First-principles data

Q: What does DFT (PBEsol) give for a substitutional boron impurity in a sheet of C (with 12.5% boron and +2% equibiaxial strain in the sheet plane) (remark: doubtful)?
A: The theoretical largest spacing between adjacent energy levels near the Fermi level is 0.593 eV.

Task: estimate the hybrid DFT (HSE06) result for a cadmium atom occupying a thallium lattice site in TlI (I4/mmm, #139) ((001)-oriented, in-plane biaxial strain of +1%, 1 of 16 sites doped).
Answer: theoretical largest spacing between adjacent energy levels near the Fermi level 0.991 eV, theoretical HOMO-LUMO energy gap ΔEHL 0.542 eV, net spin magnetization integrated over the cell 1 Bohr magnetons and highest spin magnetic moment among all atomic sites 0.353 Bohr magnetons
Measurements on undoped TlI (Cmcm) find a band gap of 2.79 eV.

Q: What does hybrid DFT (HSE06) give for CdPtF6 (R-3)?
A: The theoretical largest spacing between adjacent energy levels near the Fermi level is 4.429 eV and the theoretical HOMO-LUMO energy gap ΔEHL is 4.429 eV.

Q: What does PBE0@PBE give for a neutral phosphorus-on-aluminum antisite defect (site 2 of 2) in ordered Ga0.2Al0.8P (Imm2, #44) (30 atoms/cell)?
A: The theoretical largest spacing between adjacent energy levels near the Fermi level is 1.334 eV and the theoretical HOMO-LUMO energy gap ΔEHL is 1.038 eV.

Q: What does HSE03 give for a neutral selenium vacancy (next to 3 Mo) in ordered W0.5Mo0.5Se2 (P-6m2, #187) (biaxially strained by -1.2% in the (0001) plane, cell of 24 atoms)?
A: The theoretical largest spacing between adjacent energy levels near the Fermi level is 0.550 eV and the theoretical HOMO-LUMO energy gap ΔEHL is 0.550 eV.
Experimentally, W0.5Mo0.5Se2 (monolayer, P63/mmc) has an optical gap of 1.63 eV (monolayer, 12 K, photoluminescence).

Q: What does DFT (r2SCAN) give for a fluorine atom occupying an oxygen lattice site (site 2 of 4) in ordered Hf0.5Ti0.5O2 (P21/m, #11) (with 12.5% fluorine)?
A: The theoretical largest spacing between adjacent energy levels near the Fermi level is 3.423 eV and the theoretical HOMO-LUMO energy gap ΔEHL is 0.000 eV.
When Hf0.5Ti0.5O2 (orthorhombic, Pbcn) is measured, the optical gap is 3.42 eV (nanostructure, nanocrystalline sputtered film, allowed indirect transition, optical transmission).

Q: What does r2SCAN+D4 give for an arsenic atom occupying a tellurium lattice site (site 3 of 3) in ordered Sb2Se1.5Te1.5 (P1, #1) (1-in-9 replacement)?
A: The theoretical largest spacing between adjacent energy levels near the Fermi level is 0.322 eV and the theoretical HOMO-LUMO energy gap ΔEHL is 0.000 eV.
Experiment gives undoped Sb2Se1.5Te1.5 (alloy) an optical gap of 0.09 eV (optical properties).

Q: What does HSE03 give for a neutral magnesium vacancy (site 1 of 2) in Mg2GeSiN4 (Pc, #7) (32 atoms/cell)?
A: The theoretical largest spacing between adjacent energy levels near the Fermi level is 3.285 eV, the theoretical HOMO-LUMO energy gap ΔEHL is 0.061 eV, the net spin magnetization integrated over the cell is 2 Bohr magnetons and the highest spin magnetic moment among all atomic sites is 0.456 Bohr magnetons.

Task: estimate the HSE06@PBE result for GaB2As3 (Cm).
Answer: theoretical largest spacing between adjacent energy levels near the Fermi level 1.248 eV and theoretical HOMO-LUMO energy gap ΔEHL 1.248 eV

Q: What does B3LYP+D3(BJ) give for ordered Sc0.6In0.4N (Immm, #71)?
A: The theoretical largest spacing between adjacent energy levels near the Fermi level is 2.698 eV and the theoretical HOMO-LUMO energy gap ΔEHL is 2.698 eV.

Q: What does PBE0 give for ordered PbSe0.5Te0.5 (P1, #1)?
A: The theoretical largest spacing between adjacent energy levels near the Fermi level is 1.701 eV and the theoretical HOMO-LUMO energy gap ΔEHL is 1.701 eV.
Experimentally, PbSe0.5Te0.5 (alloy, Fm-3m) has a band gap of 0.3 eV (300 K, optical gap).

Q: What does DFT (PBEsol) give for a neutral nitrogen vacancy (site 2 of 8) in Zn4Si3GeN8 (P1, #1) (32 atoms/cell)?
A: The theoretical largest spacing between adjacent energy levels near the Fermi level is 1.731 eV and the theoretical HOMO-LUMO energy gap ΔEHL is 0.096 eV.

Task: estimate the hybrid DFT (HSE06) result for a carbon atom occupying a nitrogen lattice site (site 3 of 3) in Y2ScIn3N6 (C2, #5) (with 16.7% carbon).
Answer: theoretical largest spacing between adjacent energy levels near the Fermi level 0.860 eV, theoretical HOMO-LUMO energy gap ΔEHL 0.373 eV, net spin magnetization integrated over the cell 1 Bohr magnetons and highest spin magnetic moment among all atomic sites 0.363 Bohr magnetons

Q: What does PBEsol+D3(BJ) give for a neutral O vacancy (site 3 of 4) in GeSiO4 (P21) (24-atom cell)?
A: The theoretical largest spacing between adjacent energy levels near the Fermi level is 3.964 eV and the theoretical HOMO-LUMO energy gap ΔEHL is 3.964 eV.

Task: estimate the DFT (LDA) result for a neutral chlorine vacancy in TiBrCl (P4/nmm, #129) (24 atoms/cell).
Answer: theoretical largest spacing between adjacent energy levels near the Fermi level 0.272 eV and theoretical HOMO-LUMO energy gap ΔEHL 0.272 eV

Q: What does PBE+D3(BJ) give for a neutral Mg vacancy (site 3 of 4) in Mg4CdSe5 (Cm) (30-atom cell)?
A: The theoretical largest spacing between adjacent energy levels near the Fermi level is 1.821 eV and the theoretical HOMO-LUMO energy gap ΔEHL is 0.000 eV.